Calculated properties

crystal & symmetry & case & method & remark & result & experimental value \\
\hline
Mo3Si & Pm-3n & (210) surface, outer planes as cut: Mo/Si/Mo/Mo4Si at depths of 0.0/0.5/1.1/1.6 Å & RPBE//rev-vdW-DF2 & not checked against measurements & work function 3.90 eV & - \\
ruthenium aluminide (RuAl) & Pm$\bar{3}$m, cubic & (4 4 $\bar{1}$) face, unreconstructed, vicinal to (110), lowest-energy edge termination in PBEsol at midway chemical potentials, whose least coordinated atom is Al with 7 neighbours, with 0.5 more Al atoms per period than the crystal and its terraces would have & DFT-PBEsol & not checked against measurements & work function 4.73 eV & - \\
aluminum (Al) & Fm$\bar{3}$m, cubic & (111) cleavage through a layer of substitutional Ca on Al sites, 3.63 Ca per nm² or 1 per 4 primitive cells of the plane, neutral cell, cut between atomic planes 2.30 Å apart, with Ca on the relaxed surface after cleaving & DFT-r2SCAN & - & work function (of the face with Ca) 2.16 eV & - \\
NbAl3 & I4/mmm & (101) surface, outer planes as cut: Al/Nb/Al/Al at depths of 0.0/0.9/1.8/2.6 Å, axes: 3.8 × 3.8 × 8.6 Å & r2SCAN+rVV10//rev-vdW-DF2 & not checked against measurements & work function 4.47 eV & - \\
ruthenium (Ru) & P6$_3$/mmc, hexagonal & (0001) cleavage through a layer of substitutional Ti on Ru sites, 3.95 Ti per nm² or 1 per 4 primitive cells of the plane, neutral cell, cut between atomic planes 2.13 Å apart, with Ti on the relaxed surface after cleaving & DFT-r2SCAN & - & work function (of the face with Ti) 4.77 eV & - \\
nickel monosilicide (NiSi) & Pnma, orthorhombic & (111) slab, outer planes as cut: Si/Ni/Ni/Si at depths of 0.0/0.7/1.0/1.7 Å, axes: 5.2 × 3.4 × 5.6 Å & r2SCAN+rVV10//rev-vdW-DF2 & not checked against measurements; the surface reconstructs far from this termination & work function 4.89 eV & NiSi (Pnma): work function 4.82 eV \\
scandium trialuminide (Al$_3$Sc) & Pm$\bar{3}$m, cubic & (100) slab, L12 structure, 16.3 Å slab, relaxed in the 1×1 cell, cut between atomic planes 2.04 Å apart, with Al and Sc outermost on one side and Al on the other & DFT-r2SCAN & - & work function (on the side cut with Al and Sc outermost) 3.69 eV; work function (on the side cut with Al outermost) 4.42 eV & - \\
nickel monoaluminide (NiAl) & Pm$\bar{3}$m, cubic & (110) slab, 16.2 Å slab, relaxed in the 1×1 cell, cut between atomic planes 2.02 Å apart, with Ni and Al outermost on both sides & DFT-r2SCAN & - & work function 4.85 eV & work function 4.81 eV (CsCl structure (B2), (110) face, photoemission low-energy cutoff) \\
rhodium silicide (RhSi) & Pnma, orthorhombic & (101) slab, outer planes as cut: Si/Rh2/Rh2/Si at depths of 0.0/0.2/1.9/2.2 Å, axes: 5.6 × 3.1 × 6.4 Å & rev-vdW-DF2 & not checked against measurements & work function 4.73 eV & - \\
CuAl2 & I4/mcm & (111) surface, outer planes as cut: Cu2/Al/Al2/Al at depths of 0.0/0.2/0.8/1.4 Å, axes: 6.0 × 6.0 × 4.9 Å & optB88-vdW//rev-vdW-DF2 & not checked against measurements & work function 4.54 eV & - \\
NiSi2 & Fm-3m & (331) surface, outer planes as cut: Si/Si/Ni/Si at depths of 0.0/0.6/0.9/1.2 Å & rev-vdW-DF2 & not checked against measurements & work function 5.03 eV & NiSi2 (Fm-3m): work function 5.03 eV \\
CoSi2 & Fm-3m & (210) surface, outer planes as cut: Co/Si2/Co/Si2 at depths of 0.0/0.6/1.2/1.8 Å & r2SCAN+rVV10//rev-vdW-DF2 & not checked against measurements & work function 4.46 eV & CoSi2 (Fm-3m): work function 4.62 eV (polycrystal) \\
PdAl & P2$_1$3, cubic & (100) slab, outer planes as cut: AlPd/AlPd/Pd/Al at depths of 0.0/1.0/2.4/2.5 Å & RPBE//rev-vdW-DF2 & not checked against measurements & work function 4.21 eV & - \\
clean Ta(110) surface & - & - & PBEsol on r2SCAN+rVV10 geometries & - & work function 4.88 eV & - \\
Ni$_2$Al$_3$ & P$\bar{3}$m1, trigonal & (11$\bar{2}$1) slab, outer planes as cut: Ni/Al/Ni/Al at depths of 0.0/0.3/0.5/0.9 Å, axes: 4.0 × 4.0 × 4.9 Å & optB88-vdW//rev-vdW-DF2 & not checked against measurements & work function 4.61 eV & - \\
diplatinum silicide (Pt$_2$Si) & I4/mmm, tetragonal & (301) slab, outer planes as cut: Pt/Si/Pt/Pt at depths of 0.0/0.3/0.6/1.3 Å, axes: 4.0 × 4.0 × 6.0 Å & optB88-vdW//rev-vdW-DF2 & not checked against measurements & work function 5.33 eV & Pt2Si (I4/mmm): work function 5.6 eV (approximate mid-value of reported values) \\
titanium nitride (TiN) & Fm$\bar{3}$m, cubic & (501) slab, unreconstructed, vicinal to (100) & LDA on rescaled PBEsol geometries & not checked against measurements & work function 3.29 eV & TiN (Fm-3m): work function 3.74 eV (approximate value) \\
CoSi & P213 & (110) surface, outer planes as cut: Si/Si/CoSi/Co at depths of 0.0/0.4/1.0/1.6 Å & rev-vdW-DF2 & not checked against measurements & work function 4.94 eV & CoSi (P213): work function 4.87 eV (polycrystal) \\
WSi2 & - & (2 2 -1) surface, C11b structure, unreconstructed, vicinal to (110), third lowest-energy edge termination in PBEsol at midway chemical potentials, whose least coordinated atom is W with 5 neighbours, with 1 fewer Si atom per period than the crystal and its terraces would have & DFT-PBEsol & not checked against measurements & work function 4.16 eV & - \\
Co(0001) surface alloy with 25 at.% W in the outermost layer & - & - & RPBE & the added element's arrangement is assumed & work function 4.96 eV & - \\
rhodium metal (Rh) & Fm$\bar{3}$m, cubic & (5 $\bar{1}$ 1) face, unreconstructed, vicinal to (100) & DFT-PBEsol & not checked against measurements & work function 5.02 eV & - \\
copper (Cu) & Fm$\bar{3}$m, cubic & (111) cleavage through a layer of substitutional Pb on Cu sites, 4.52 Pb per nm² or 1 per 4 primitive cells of the plane, neutral cell, cut between atomic planes 2.06 Å apart, with Pb on the relaxed surface after cleaving & DFT-r2SCAN & - & work function (of the face with Pb) 4.09 eV & - \\
Ir(111) surface alloy with 25 at.% Ti in the outermost layer & - & - & RPBE & the added element's arrangement is assumed & work function 5.06 eV & - \\
zirconium trialuminide (ZrAl$_3$) & I4/mmm, tetragonal & (101) slab, outer planes as cut: Al/Al/Al/Al at depths of 0.0/0.5/1.0/1.5 Å, number 2 by rising energy of 2 such terminations, which differ deeper down, axes: 4.0 × 4.0 × 17.3 Å & r2SCAN+rVV10//rev-vdW-DF2 & not checked against measurements & work function 4.15 eV & ZrAl3 (phase not stated): work function 3.31 eV (1400 K, approximate) \\
scandium monosilicide (ScSi) & Cmcm, orthorhombic & (010) slab, outer planes as cut: Sc/Sc/Si/Si at depths of 0.0/2.2/2.8/4.4 Å, axes: 4.0 × 9.9 × 3.7 Å & optB88-vdW//rev-vdW-DF2 & not checked against measurements & work function 2.97 eV & - \\
molybdenum (Mo) & Im$\bar{3}$m, cubic & (110) slab, unreconstructed & DFT-PBEsol & not checked against measurements & work function 4.66 eV & work function 4.95 eV ((110) face) \\
single-crystal magnesium with (0001) surface orientation & - & - & DFT-PBEsol & - & work function 3.86 eV & - \\
HfSi & Pnma & (201) surface, outer planes as cut: Hf/HfSi/Si/Si at depths of 0.0/0.6/1.2/1.5 Å, axes: 6.9 × 3.8 × 5.2 Å & rev-vdW-DF2 & not checked against measurements & work function 4.43 eV & - \\
W(110) surface alloy with 25 at.% In in the outermost layer & - & - & RPBE & the added element's arrangement is assumed & work function 4.39 eV & - \\
titanium disilicide (TiSi$_2$) & Fddd, orthorhombic & (113) slab, outer planes as cut: Si/Si/Si/Si at depths of 0.0/0.6/0.8/1.4 Å, axes: 4.8 × 8.3 × 8.5 Å & rev-vdW-DF2 & not checked against measurements & work function 4.95 eV & TiSi2 (Fddd): work function 4.53 eV (photoemission in ultrahigh vacuum) \\
θ-TaN(0001), with a full layer of NH in the places of the next N & - & - & PBEsol on r2SCAN+rVV10 geometries & an idealized termination & work function 2.86 eV & - \\
pentamolybdenum trisilicide (Mo$_5$Si$_3$) & I4/mcm, tetragonal & (100) slab, outer planes as cut: Si2/Mo2/Mo2Si2/Mo2 at depths of 0.0/0.9/1.6/2.4 Å, axes: 9.7 × 9.7 × 4.9 Å & rev-vdW-DF2 & not checked against measurements & work function 5.09 eV & - \\